First-principles data

We ran PBEsol on Ge2BiSbTe5 [Cm, #8] (+1.6% biaxial strain in the (001) plane) and found that its energy relative to the unstrained structure is 4.398 meV/atom and its direction-averaged in-plane stress σ_ip (positive for tension) is 1.459 GPa.
When zincblende ZnS is calculated with PBE, the mean atomic volume is 20 Å³/atom. Experimentally, it has a volume of 19.84 Å³/atom (diffraction).